Calculated properties

manganese phosphorus trisulfide (MnPS3) (space group C2/m), (001) in-plane biaxial strain of +1.6% / TASK / magnetic moment 0.00 μB/atom
CrMnO4 (space group P21/m), -1.6% uniaxial strain along [001] / PBEsol / magnetic moment 0.83 μB/atom; vs measured: unstrained Mn0.5Cr0.5O2 (alloy, orthorhombically distorted rutile, CaCl2 type, Pnnm): saturation moment per atom 0.107 μB
LaSbRu2O6 (space group R32) / PBEsol / magnetic moment 0.19 μB/atom
MnFe2Pd2Ni7 (space group P4mm), (001) in-plane biaxial strain of +1% / PBEsol / magnetic moment 1.19 μB/atom
YFe2Co2Ge2 (space group Pnnm) / PBE / magnetic moment 0.93 μB/atom
PrFe2Ge2 (space group I4/mmm), shear strain of +1.12% between the [100] and [001] directions / PBEsol (remark: doubtful) / magnetic moment 0.31 μB/atom; vs measured: unstrained PrFe2Ge2 (I4/mmm): saturation moment per atom 0.6 μB (in a saturating field, along c, 2 K, SQUID magnetisation at 55 kOe)
MnFe3 (space group P4/mmm), (110) in-plane biaxial strain of +2% / LDA / magnetic moment 1.81 μB/atom
EuZn2Ge2 (space group P4/nmm), shear strain of +1.5% between the [110] and [001] directions / PBE / magnetic moment 1.38 μB/atom; vs measured: unstrained EuZn2Ge2 (I4/mmm): saturation moment per atom 1.32 μB (powder, in a saturating field, 2 K, magnetization at 5.5 T)
WVS3Se (space group P3m1) / HSE06 / magnetic moment 0.17 μB/atom
BiI3-type vanadium(III) bromide / LDA / magnetic moment 0.50 μB/atom
Fe5Ni (space group Cmmm), P = 7.5 GPa / LDA (VWN) / magnetic moment 1.98 μB/atom
Mg2Mn2As (space group Fmm2) / PBE / magnetic moment 1.11 μB/atom
Ni2PO5 (space group I4_1/amd) / r2SCAN / magnetic moment 0.38 μB/atom
La2CoNiSe6 (space group R-3), shear strain of +3% between the [1-100] and [0001] directions / PBE / magnetic moment 0.08 μB/atom
FeNiB (space group Ima2), +3.6% biaxial strain in the (001) plane / TPSS / magnetic moment 0.83 μB/atom
CoRu (space group P3m1) / LDA (remark: doubtful) / magnetic moment 0.33 μB/atom
VNbO4 (space group I4_1md) / PBE+U / magnetic moment 0.33 μB/atom
TaNbMo2Co8 (space group P3m1), uniaxial strain ε = +2% along [1-100] / PBEsol (remark: doubtful) / magnetic moment 0.17 μB/atom
Ru3Ga (space group Fm-3m) / LDA / magnetic moment 0.25 μB/atom
wolframite nickel tungstate, uniaxial strain ε = +3% along [100] / LDA+U (remark: not the ground state) / magnetic moment 0.33 μB/atom
Gd3In2Cu5Se8 (space group Cm) / PBE+U / magnetic moment 1.17 μB/atom
NaFeTi3O8 (space group Cm) / PBE+U / magnetic moment 0.00 μB/atom
huntite-type LaFe3B4O12 / HSE06 (remark: not the ground state) / magnetic moment 0.75 μB/atom
SrFe2P4O14 (space group P-1), AFM, alternating (001) planes / HSEsol / magnetic moment 0.00 μB/atom
HfCoVSi2 (space group I-4m2), using the HfCoNiSi2 cell parameters / PBE / magnetic moment 0.36 μB/atom
K2NiZrO4 (space group F-43m) / PBE / magnetic moment 0.26 μB/atom
CoFe (space group Cmmm) / LDA / magnetic moment 2.08 μB/atom; vs measured: CoFe (Pm-3m): saturation moment per atom 2.5 μB (0 K)
Eu2HgAl (space group Fm-3m) / PBEsol / magnetic moment 3.49 μB/atom
MgMnZnN3 (space group Cc), spins alternating (001) planes / optB88-vdW / magnetic moment 0.00 μB/atom
CoAuCu (space group P3m1) / PBEsol / magnetic moment 0.00 μB/atom
MnV2O4 (space group Fd-3m) / optB86b-vdW+U / magnetic moment 0.14 μB/atom; vs measured: saturation moment per atom 0.3 μB (spinel)
TbN (space group Fm-3m) / revTPSS / magnetic moment 3.04 μB/atom; vs measured: saturation moment per atom 3.15 μB (0 K)